First-principles data

formula, symmetry, case, functional, remark, result, expt.
Mo2MgO5, "Cmcm, No. 63", -, Boltzmann equation in r2SCAN+U, without scattering by spins, "lattice thermal conductivity anisotropy κ_max/κ_min at 300 K (r2SCAN+U) 1.27; lattice thermal conductivity κl along the lowest-conductivity direction, calculated with r²SCAN+U at 300 K 6.06 W/m·K; κl,avg (300 K, phonon BTE, r2SCAN+U) 6.84 W/m·K", -
Ca2(CN2)F2, P-3m1, -, r2SCAN+rVV10, -, theoretical Eg 4.46 eV, -
V2CrS4, "C2/m, No. 12", -, r²SCAN, -, cell volume per atom 16.4 Å^3/atom, -
In3CuP2S2, "P-4m2, No. 115", -, DD-r2SCANH with spin-orbit coupling, -, theoretical Eg 0.89 eV, -
ZnCuAgGeTe4, "I-4, No. 82", "temperature: 300, grain: 20", r²SCAN, -, "lattice contribution to the thermal conductivity at 300 K, maximized over direction (Boltzmann equation, r2SCAN functional) 3.71 W/m·K; directionally averaged lattice thermal conductivity κl at 300 K for a monoisotopic composition (Peierls–Boltzmann equation, r2SCAN) 3.67 W/m·K; r2SCAN BTE 4ph share of heat-carrying phonon scattering at T = 300 K 19.6 %; phonon MFP at 50% of cumulative κL at 300 K from the Boltzmann transport equation with r2SCAN 97.4 nm; lattice thermal conductivity κa at 300 K from r2SCAN BTE calculations 3.71 W/m·K; lattice thermal conductivity along the b axis at 300 K (BTE, r2SCAN) 3.71 W/m·K", -
BaPd2S4, P21/m, -, r²SCAN, -, cell volume per atom 22.5 Å^3/atom, -
spinel Sc2MgSe4, "Fd-3m, No. 227", "gap: HSE06, wavelength: 589, thickness: 500", "r2SCAN with independent particles and HSE06's gap, where absorption reaches 1 per μm", 0.41 eV above the gap, E(α = 1 μm⁻¹) 2.44 eV, -
Hg2MgTe3, "Imm2, No. 44", "temperature: 600, bands: hse06, carriers: electrons, doping: 19", strained cells' stresses (r2SCAN+rVV10), -, longitudinal elastic modulus (AMSET input) 59 GPa, -
BiAlTeCl4, I-4, (101) surface, r²SCAN, -, surface formation energy 0.10 J/m², -
Sn2Sr3O7, "Cmc21, No. 36", "temperature: 300, mass of: Sr, mass: 40.1", "Boltzmann equation in r2SCAN, with Sr's mass set to 40.1", -, "Tr(κph)/3 at T = 300 K from the phonon Boltzmann equation at the r2SCAN level, with one atomic species assigned a different mass 2.80 W/m·K; largest principal value of the r2SCAN BTE lattice thermal conductivity tensor at 300 K with the mass of one element artificially altered 3.10 W/m·K; smallest principal component of the lattice thermal conductivity tensor at 300 K from the Boltzmann transport equation with r²SCAN and a modified mass for one element 2.36 W/m·K; lattice thermal conductivity anisotropy κ_max/κ_min at 300 K with one element's mass changed (BTE, r2SCAN) 1.31; isotopically pure average lattice thermal conductivity at 300 K (r2SCAN, BTE, one element's mass changed) 2.81 W/m·K; average phonon linewidth-to-frequency ratio at 300 K from the r2SCAN Boltzmann transport equation with the mass of one element modified 3.36 %", -
SnZrTe4, "Cmc21, No. 36", (010) surface plane, r²SCAN, -, surface formation energy 0.05 J/m², -
CsAsCl4, "P21, No. 4", -, HSE, -, theoretical Eg 3.71 eV, -
HfCuCsSe3, "Cmcm, No. 63", -, HSE, -, theoretical Eg 1.17 eV, "band gap 1.2 eV (powder, diffuse reflectance)"
K2TeSe3, P21/c, -, HSE, -, theoretical min. direct gap 2.62 eV, -
InKTe2, "I4/mcm, No. 140", -, r²SCAN, -, "lattice contribution to the thermal conductivity at 300 K, maximized over direction (Boltzmann equation, r2SCAN functional) 2.60 W/m·K", -
cubic SnBaO3, "Pm-3m, No. 221", -, Boltzmann equation in r2SCAN, -, "r2SCAN BTE coherent share of κ_lat at 300 K 3.54 %; ratio of κL in the most conductive direction to that in the least conductive at 300 K (Boltzmann transport, r²SCAN) 1.00; smallest principal value of the lattice thermal conductivity tensor at 300 K calculated with the r²SCAN functional 8.45 W/m·K; mean ratio of phonon line width to phonon frequency at 300 K (DFT-BTE, r2SCAN) 2.28 %; directionally averaged lattice thermal conductivity κL at 300 K from the r2SCAN phonon BTE 8.45 W/m·K", "thermal conductivity 9.7 W/(m K) (ceramic, 298 K, 95% dense, laser flash)"
Cu15Rh2Sr2, "R-3m, No. 166", (10-11) surface plane, r²SCAN, -, surface formation energy 1.17 J/m², -
Co8FeZr3, "P-4m2, No. 115", -, r²SCAN, -, incompressibility 172 GPa, -
TaSBr, "F-43m, No. 216", -, r²SCAN, -, cell volume per atom 22.6 Å^3/atom, -
ScCuTe2, "R3m, No. 160", -, HSE, -, "HSE06 lattice thermal conductivity in the a direction at 300 K from the phonon BTE 4.04 W/m·K; lattice thermal conductivity κb at 300 K from HSE06 BTE calculations 4.04 W/m·K; component of the lattice thermal conductivity tensor along c at 300 K (DFT-HSE06, BTE) 3.02 W/m·K; phonon MFP at 50% of cumulative κL at 300 K from the HSE06 Boltzmann transport equation 49.3 nm; isotopically pure mean κL at 300 K (HSE06, BTE) 3.73 W/m·K; HSE06-BTE ratio of four-phonon to total scattering for heat-conducting modes at T = 300 K 9.0 %", -
Zr2Zn, I4/mmm, (213) surface, r2SCAN+rVV10, -, electron work function 3.85 eV, -
In4BiTe3, "I4/mmm, No. 139", "wavelength: 633, thickness: 10", "r2SCAN+rVV10, for the best-conducting or the mean polarisation", above a zero of ε1 at 1.38 eV that is too damped to count, energy ħω_pl of the lowest plasma resonance (highest-conductivity or mean polarisation) 14.02 eV, -
Mn12Ge5, "R32, No. 155", -, r²SCAN, the magnetic order is undecided, magnetic moment 0.82 μB per atom, -
LiMg3Pb2, Pn-3m, -, GGA-PBEsol, -, "phonon-limited resistivity along the most conductive direction at 300 K, including spin-orbit coupling 49.06 micro-ohm cm; resistivity anisotropy ρ_max/ρ_min with SOC 1.00; Ziman electron-phonon resistivity at 77 K with SOC 8.56 micro-ohm cm; phonon-limited TCR at 300 K with SOC 0.360 % per K; Drude scattering time τ at 300 K (with SOC) 12.1 fs; plasma frequency (PBEsol+SOC) 2.87 eV", -
SnZn3Rh4, "P4/mmm, No. 123", -, "the Boltzmann equation for a metal (r2SCAN, scaled by Ziman's formula, with PBEsol's spin-orbit correction)", -, "electrical resistivity due to phonon scattering at 77 K in the Ziman approximation, using r2SCAN with any correction for spin-orbit interaction 0.67 micro-ohm cm", -
Sc4SbTe3, I4/mmm, -, r2SCAN+D4, -, magnetic moment 0.00 μB per atom, -
ZnTi2N, "Cmcm, No. 63", -, r2SCAN+rVV10, -, heat of formation -1.22 eV atom⁻¹, -
NiCoMg, "Imma, No. 74", (110) surface plane, r²SCAN, -, electron work function 4.06 eV, -
SiTeS, "Pbcm, No. 57", "temperature: 600, bands: hse06, carriers: electrons, doping: 19", strained cells' stresses (r2SCAN), -, longitudinal elastic modulus (AMSET input) 17 GPa, -
ZnSe2, P-421m, "temperature: 300, grain: 20", r2SCAN+rVV10, -, "lattice thermal conductivity along the c axis at 300 K (BTE, r2SCAN) 1.53 W/m·K", -
CdGaSbS, R3m, (11-20) surface, r²SCAN, -, ionization energy 5.11 eV, -
Cu2AgSbS4, "I-4, No. 82", temperature: 300, Boltzmann equation in r2SCAN+rVV10, -, average frequency-normalised phonon broadening at 300 K from r2SCAN including dispersion interactions 3.2 %; r2SCAN BTE coherent share of κ_lat at 300 K 8.44 %, -